ordered Ga₀.₅Al₀.₅N (space group R3̄m), external pressure of 12 GPa by GW (G0W0@PBE) => theoretical lowest direct band-gap energy E_dir 4.665 eV
SnGeSi₂O₈ (space group Pm) by HSE06@PBE => theoretical lowest direct band-gap energy E_dir 3.841 eV
BaAl₂ZrO₆ (space group R32) by PBEsol => theoretical lowest direct band-gap energy E_dir 3.131 eV
HfZrSnGeO₈ (space group Pm) by WC => theoretical lowest direct band-gap energy E_dir 2.045 eV
GaInBN₃ (space group P3m1) by PBE => theoretical lowest direct band-gap energy E_dir 0.764 eV
Ruddlesden-Popper Sr2TiO4 (space group I4/mmm), at 15 GPa by SCAN => theoretical lowest direct band-gap energy E_dir 2.655 eV
wurtzite MgTe, (0001)-plane biaxial strain: -3.6% by GW (G0W0@PBEsol) => theoretical lowest direct band-gap energy E_dir 3.594 eV [lab value: unstrained MgTe (β, wurtzite, P63mc): band gap = 3.49 eV (direct)]
SiO₂ (space group P6₂22), uniaxial [0001] strain of -1% by HSE06@PBE => theoretical lowest direct band-gap energy E_dir 7.771 eV [lab value: unstrained SiO2 (P42/mnm): optical gap = 8.75 eV (single crystal, 290 K, optical absorption threshold)]
BeF₂ (space group Fm3̄m) by HSE06@PBE => theoretical lowest direct band-gap energy E_dir 9.496 eV
ordered InP₀.₅As₀.₅ (space group I4̄2d), uniaxial [001] strain of +0.5% by HSE06 => theoretical lowest direct band-gap energy E_dir 0.643 eV
ordered Si₀.₅Ge₀.₅ (space group P3̄m1), (0001)-plane biaxial strain: +1.2% by GLLB-SC => theoretical lowest direct band-gap energy E_dir 0.425 eV
pyrochlore Lu2Ti2O7 (space group Fd-3m), -2% biaxial strain in the (001) plane by PBEsol => theoretical lowest direct band-gap energy E_dir 2.368 eV
TaNbO₅ (space group Pm), (010) in-plane biaxial strain of +2%, no out-of-plane cell relaxation by HSE06@PBE => theoretical lowest direct band-gap energy E_dir 4.532 eV
Mg₃GeZn₂O₆ (space group P1) by PBEsol => theoretical lowest direct band-gap energy E_dir 2.003 eV
HfSSe, 2D sheet, uniaxially strained by +1.6% along a shortest lattice vector by PBE => theoretical lowest direct band-gap energy E_dir 0.892 eV
cubic Rb₂SnI₆ by PBEsol (remark: doubtful: the gap is so narrow that the bands may be crossed or inverted) => theoretical lowest direct band-gap energy E_dir 0.073 eV
AlInO₃ (space group P6₃/mmc) by PBE => theoretical lowest direct band-gap energy E_dir 2.471 eV
cubic K₂SnCl₆ by PBE0@PBE => theoretical lowest direct band-gap energy E_dir 4.539 eV
Al3PAs2 (space group Imm2), at 3 GPa by PBEsol => theoretical lowest direct band-gap energy E_dir 1.391 eV
Na₂SrSnO₄ (space group P6̄m2), uniaxial [0001] strain of -0.8% by PBE => theoretical lowest direct band-gap energy E_dir 1.042 eV
ZrGe₃O₈ (space group C222), (100)-plane biaxial strain: -3% by PBE => theoretical lowest direct band-gap energy E_dir 2.771 eV
Cu₂O (space group R3̄m) by HSE06 => theoretical lowest direct band-gap energy E_dir 2.656 eV [lab value: Cu2O (Pn-3m): band gap = 2.17 eV (300 K, direct)]
WMoSe₂Te₂ (space group P6̄m2), (0001) in-plane biaxial strain of -2.25%, no out-of-plane cell relaxation by PBEsol+D3(BJ) => theoretical lowest direct band-gap energy E_dir 0.819 eV
4H-SiC, external pressure of 6 GPa by PBE => theoretical lowest direct band-gap energy E_dir 3.352 eV [lab value: SiC (3C, F-43m) at ambient pressure: smallest direct gap = 6.0 eV (298 K)]
LaAgO₂ (space group R3̄m), external pressure of 2.5 GPa by HSE06@PBE => theoretical lowest direct band-gap energy E_dir 4.395 eV
Tl₂SnCl₆ (space group Fm3̄m) by PBEsol => theoretical lowest direct band-gap energy E_dir 2.285 eV
In₃AlP₃As (space group Aem2), uniaxial [010] strain of +1% by PBEsol => theoretical lowest direct band-gap energy E_dir 0.873 eV
ScAlO₃ perovskite, uniaxial [001] strain of +3% by PBEsol => theoretical lowest direct band-gap energy E_dir 4.630 eV
GeSb2Te4, sheet, +2% biaxial strain in its plane by HSE06 => theoretical lowest direct band-gap energy E_dir 0.615 eV
Na₂SeO (space group P6̄m2) by PBE => theoretical lowest direct band-gap energy E_dir 0.348 eV
SiCO₄ (space group C222₁) by HSE06 => theoretical lowest direct band-gap energy E_dir 8.544 eV
ordered MgSe₀.₇₅Te₀.₂₅ (space group P3m1), ε = +1.6% along [11̄00], all other strain components zero by revPBE => theoretical lowest direct band-gap energy E_dir 1.814 eV